r²SCAN+D4 predicts that Tb4Y6Te15 [C2/m] has a shear modulus of 16 GPa and a Young's modulus of 40 GPa.

r²SCAN+D4 gives monoclinic GaTe [C2/m] a formation energy of -0.42 eV/atom. Measurements on GaTe (C2/m) find a formation enthalpy of -78 kJ/mol (298 K, calorimetry).

HSE06 gives double perovskite La2MgGeO6 a calculated least direct gap of 6.11 eV and a calculated band gap with spin-orbit coupling of 5.99 eV.

r2SCAN predicts that BiAlTeO6 [Pna2_1] has a bulk modulus of 158 GPa.

G0W0 with spin-orbit coupling gives AuSeO3 [P-1] a calculated band gap of 2.66 eV.

r2SCAN gives Nb2Ni8TlBi2 [I4/mmm] a volume of 16.6 Å³/atom.

r2SCAN gives UB6O12 [P2_1/c] a net magnetic moment of 0.00 μB/atom.

r²SCAN+rVV10 gives the (001) surface of Ag2In2TeS3 [C2] (remark: from the mean of two faces 0.5 eV apart) a semilocal electron affinity of 4.89 eV and a semilocal ionisation energy of 5.71 eV.

r²SCAN+rVV10 predicts that YIF2 [P-3m1] has a volume of 20.9 Å³/atom.

r²SCAN+U predicts that HgMnTe3O12 [P2/c] has a bulk modulus of 63 GPa.

r²SCAN+U gives PbZn2O4 [P4122] a net magnetic moment of 0.00 μB/atom.

r2SCAN gives NbCu2Hg6 [Immm] a net magnetic moment of 0.00 μB/atom.

r²SCAN+rVV10 predicts that Rb2Sr2Nb3O10 [I4/mmm] has a net magnetic moment of 0.00 μB/atom.

r2SCAN predicts that MnCu5Sn2 [Amm2] has a calculated band gap of 0.00 eV.

r²SCAN+rVV10 predicts that SrLaYScO5Cl [P4/nmm] has a formation energy of -3.61 eV/atom.

HSE06 gives Na18MnV5Cl36 [P2] a formation energy of -1.80 eV/atom.

PBEsol gives the (211) surface of Ba3AgN [Pm-3m] (remark: perhaps lowered by a distortion) a surface energy of 0.27 J/m2.

r²SCAN+U gives LaBiO3 [P4/nmm] a bulk modulus of 48 GPa.

r²SCAN+U gives the (12-1) surface of BeV2O4 [P2_1/c] (remark: may be polar) a surface energy of 1.77 J/m2.

r2SCAN predicts that Ca2Ti4O7 [I4/mmm] (remark: the magnetic order is undecided) has a net magnetic moment of 0.08 μB/atom.

r²SCAN0 predicts that OsSi23O48 [C2/m] has a calculated band gap of 4.00 eV.

r2SCAN gives ScH2Br [P2_1/c] a shear modulus of 12 GPa and a Young's modulus of 29 GPa.

r2SCAN gives Ni6Pt [C2/m] a bulk modulus of 212 GPa.

r²SCAN+rVV10 gives Pb2CdS3 [C2/m] a volume of 24.1 Å³/atom.

RPBE gives the (100) surface of A15 Mo3Ge (slab: large) an adsorption energy of H by RPBE of -0.72 eV, an adsorption energy of N by RPBE of -1.10 eV and an adsorption energy of H less that of N by RPBE of 0.38 eV.

LDA predicts that the (10-1) surface of Pt5Si4 [P2_1/m] has a surface energy of 1.79 J/m2.

r2SCAN predicts that Ba2Sc12Pd10CuSb12S2 [Pmm2] has a surface energy of the lowest termination of the easiest face of 0.84 J/m².

r2SCAN predicts that Hf3PbB [Pm-3m] has a shear modulus of 72 GPa and a Young's modulus of 181 GPa.

r2SCAN gives the (0001) surface of TaNb2Ge2C2 [P63/mmc] a work function of 5.57 eV.

r²SCAN+rVV10 gives the (100) surface of Cs2GaReN4 [I-4] an ionization energy of 3.08 eV.

r²SCAN+rVV10 predicts that AlTaO4 [C2/m] has a volume of 11.7 Å³/atom. Measurements on AlTaO4 (C2/m) find a volume of 11.73 Å³/atom (diffraction).

r2SCAN predicts that Ba4PtO6 [R-3c] has a density of 7.25 g/cm³, an energy above competing phases of -27 meV/atom and a cohesive energy of 5.17 eV/atom.